{"compound": "Co5Pt3Ni6", "space_group": "P3m1", "method": "optB86b-vdW", "remark": "doubtful: it includes the strain energy of another functional's geometry", "formation energy [eV/atom]": 0.07}
{"compound": "Pt3NiO8", "space_group": "R-3m", "method": "DFT-LDA", "remark": "doubtful: it includes the strain energy of another functional's geometry", "formation energy [eV/atom]": -0.82}
{"compound": "SiSe2", "space_group": "P21/c", "method": "r²SCAN+rVV10", "formation energy [eV/atom]": -0.50, "observed": "SiSe2 (phase not stated): formation enthalpy -177.6 kJ/mol (single crystal, 298.15 K, fluorine combustion calorimetry)"}
{"compound": "SnGeBi4Te8", "space_group": "Cm", "method": "DFT-LDA", "remark": "doubtful: it includes the strain energy of another functional's geometry", "formation energy [eV/atom]": -0.17}
{"compound": "Ba3SrSn2Te6", "space_group": "P1", "method": "GGA-PBEsol", "formation energy [eV/atom]": -1.23}
{"compound": "CuZrP2", "space_group": "P4/nmm", "method": "DFT-LDA", "remark": "doubtful: it includes the strain energy of another functional's geometry", "formation energy [eV/atom]": -0.87}
{"compound": "Pd3In", "space_group": "Pmmn", "method": "mBEEF", "remark": "doubtful: it includes the strain energy of another functional's geometry", "formation energy [eV/atom]": -0.48, "observed": "Pd3In (I4/mmm): formation enthalpy -212.6 kJ/mol, or -0.5509 eV/atom (powder, 320 K, liquid-tin solution calorimetry)"}
{"compound": "SrMgNiGa", "space_group": "R3m", "method": "r²SCAN", "formation energy [eV/atom]": -0.24}
{"compound": "InSbS3", "space_group": "C2/m", "method": "SevenNet-l3i5+D3(BJ) (machine-learned potential)", "formation energy [eV/atom]": -0.47}
{"compound": "Mn3SiGe", "space_group": "R-3m", "method": "PET-OMat-S (machine-learned potential)", "formation energy [eV/atom]": -0.22}
{"compound": "Sc2Pt2In", "space_group": "P4/mbm", "method": "PET-OMat-S (machine-learned potential)", "formation energy [eV/atom]": -1.05}
{"compound": "Li4Al2GaBSe8", "space_group": "C2", "method": "GGA-PBEsol", "remark": "doubtful: it relaxed to a cell whose proportions differ from the given one's by over 8%", "formation energy [eV/atom]": -0.87}
{"compound": "Nb2WSe2S4", "space_group": "Cm", "method": "PET-MAD-S 1.6 (machine-learned potential)", "remark": "doubtful: it includes the strain energy of another functional's geometry", "formation energy [eV/atom]": -0.96}
{"compound": "Ta2WMn", "space_group": "P4/mmm", "method": "MACE-MPA-0 (machine-learned potential)", "formation energy [eV/atom]": -0.16}
{"compound": "Au4InSn2", "space_group": "Pbam", "method": "r²SCAN", "formation energy [eV/atom]": -0.10}
{"compound": "FeAg6Cu2", "space_group": "Fmmm", "method": "GGA-PBEsol", "formation energy [eV/atom]": 0.19}
{"compound": "MgZrO3", "space_group": "R3c", "method": "RPA@r²SCAN", "formation energy [eV/atom]": -3.39}
{"compound": "Sc2MnC2", "space_group": "C2/m", "method": "MACE-MPA-0 (machine-learned potential)", "formation energy [eV/atom]": -0.46}
{"compound": "Cs2NaLiTeSe", "space_group": "I212121", "method": "DFT-LDA", "formation energy [eV/atom]": -1.12}
{"compound": "Ti6CoS2", "space_group": "P-62m", "method": "GGA-PBEsol", "formation energy [eV/atom]": -0.91}
{"compound": "Rh2Zn", "space_group": "I4/mmm", "method": "GGA-PBEsol", "formation energy [eV/atom]": -0.18}
{"compound": "Cd4Zr3ScBi4", "space_group": "I-42m", "method": "vdW-DF-cx", "remark": "doubtful: it includes the strain energy of another functional's geometry", "formation energy [eV/atom]": -0.29}
{"compound": "MgCu5", "space_group": "R32", "method": "HSE", "remark": "doubtful: it includes the strain energy of another functional's geometry", "formation energy [eV/atom]": -0.02}
{"compound": "Ge5Si", "space_group": "P31m", "method": "r²SCAN", "formation energy [eV/atom]": 0.02}
{"compound": "BeZnHg3Te5", "space_group": "P1", "method": "HSE", "formation energy [eV/atom]": -0.37}
{"compound": "W6Ag", "space_group": "C2/m", "method": "r²SCAN-L", "remark": "doubtful: it includes the strain energy of another functional's geometry", "formation energy [eV/atom]": 0.36}
{"compound": "Hf3ZrPd4Ge4", "space_group": "Pm", "method": "PET-OMat-S+D3(BJ) (machine-learned potential)", "formation energy [eV/atom]": -0.90}
{"compound": "MgAg2SiTe4", "space_group": "I-42m", "method": "r²SCAN", "formation energy [eV/atom]": -0.33}
{"compound": "Y3Cu4Si2", "space_group": "C2/m", "method": "GAM", "remark": "doubtful: it includes the strain energy of another functional's geometry", "formation energy [eV/atom]": -0.26}
{"compound": "Ca4Sn2S3O5", "space_group": "Pm", "method": "GAM", "remark": "doubtful: it includes the strain energy of another functional's geometry", "formation energy [eV/atom]": -1.70}
{"compound": "Ga6AlN7", "space_group": "I-4m2", "method": "HSE", "formation energy [eV/atom]": -0.68}
{"compound": "V2MoGe2", "space_group": "P4/mbm", "method": "TM", "formation energy [eV/atom]": -0.29}